First-principles data

- wurtzite GaN co-doped with Zn (25% of cation sites) and Si (25% of cation sites), stress-free, one quasi-random Ga24Zn12Si12N48 cell: GGA-PBEsol (remark: not checked against measurements) unit-cell parameter a 3.137 Å, lattice parameter c 5.110 Å
- polar orthorhombic (Pca21) HfO2 with Ce on 12.5% of the cation sites, with the dopants filling adjacent cation planes in turn, normal to the polar phase's b axis, stress-free, Hf28Ce4O64 cell: LDA unit-cell parameter a 5.213 Å, unit-cell parameter b 5.036 Å, lattice parameter c 5.060 Å
- layered hexagonal GaN co-doped with 16.7 cat% Mg and 16.7 cat% Ti, held flat, stress-free, one quasi-random Ga32Mg8Ti8N48 cell: GGA-PBEsol (remark: not checked against measurements) unit-cell parameter a 3.385 Å, lattice parameter c 4.512 Å
- Zn-substituted polar orthorhombic Hf₀.₅Zr₀.₅O₂ with Zn on 3.12% of cation sites and 1.56% of the O sites vacant to compensate it, (111) film at -2% biaxial strain, one quasi-random Zr16Hf15ZnO63 cell: r²SCAN (remark: not checked against measurements) unit-cell parameter a 5.217 Å, unit-cell parameter b 5.021 Å, lattice parameter c 5.058 Å
- Gd,Ta-codoped polar orthorhombic HfO₂ (Pca2₁) with 3.12% Gd and 3.12% Ta on the cation sites, stress-free, one quasi-random Hf30GdTaO64 cell: r2SCAN+rVV10 (remark: not checked against measurements) unit-cell parameter a 5.239 Å, unit-cell parameter b 5.027 Å, lattice parameter c 5.052 Å
- zinc-blende-type Ga₀.₇₅Sc₀.₂₅N alloyed with Y at a cation fraction of 16.7%, stress-free, one quasi-random Ga28Sc12Y8N48 cell: GGA-PBEsol (remark: not checked against measurements) unit-cell parameter a 4.704 Å
- Y-doped wurtzite GaN with Y on 25% of cation sites, stress-free, one quasi-random Ga36Y12N48 cell: r²SCAN (remark: not checked against measurements) unit-cell parameter a 3.348 Å, lattice parameter c 5.282 Å
- ZnO:Mg (33.3 cat%), layered hexagonal structure with the layers fixed flat, clamped to the wurtzite phase's (0001) plane at -1% biaxial strain, one quasi-random Zn32Mg16O48 cell: LDA (remark: not checked against measurements) unit-cell parameter a 3.173 Å, lattice parameter c 4.653 Å
- L12 lanthanum tristannide: RPBE a-axis lattice constant 4.864 Å; vs experiment: a = 4.782 Å (ordered Cu3Au type)
- TiO₂ with a rutile-type crystal structure, (001) film at -1% biaxial strain, space group P42/mnm, the ideal rutile cell's axes a ≤ b: LDA (remark: not checked against measurements) cell parameter a 4.506 Å, b lattice parameter 4.506 Å, c 2.939 Å, V_cell/Z 29.84 Å^3
- Nb₃Be₂ in #127: GGA-PBEsol a-axis lattice constant 6.4561 Å, c 3.3325 Å; vs experiment: a = 6.49, c = 3.35 Å (D5a)
- Sr₃Ag₂ in #148: r²SCAN unit-cell parameter a referred to hexagonal axes 9.992 Å, lattice parameter c (hexagonal setting) 18.612 Å
- wurtzite GaN co-doped with Zn (8.33% of cation sites) and Ti (8.33% of cation sites), (0001) film at +2% biaxial strain, one quasi-random Ga40Zn4Ti4N48 cell: r2SCAN+rVV10 (remark: not checked against measurements) unit-cell parameter a 3.260 Å, lattice parameter c 5.112 Å
- zinc blende Al0.83Sc0.17N with Y on 16.7% of the cation sites, stress-free, one quasi-random Al32Sc8Y8N48 cell: r²SCAN (remark: not checked against measurements) unit-cell parameter a 4.600 Å
- layered hexagonal AlN co-doped with 25 cat% Mg and 12.5 cat% Ta, held flat, clamped to the wurtzite phase's (0001) plane at 0% biaxial strain, one quasi-random Al30Mg12Ta6N48 cell: LDA (remark: not checked against measurements) unit-cell parameter a 3.201 Å, lattice parameter c 4.409 Å
- Y3Au2 in P4/mbm: r²SCAN a-axis lattice constant 8.121 Å, c 3.833 Å; vs experiment: a = 8.059, c = 3.907 Å (293 K, diffraction)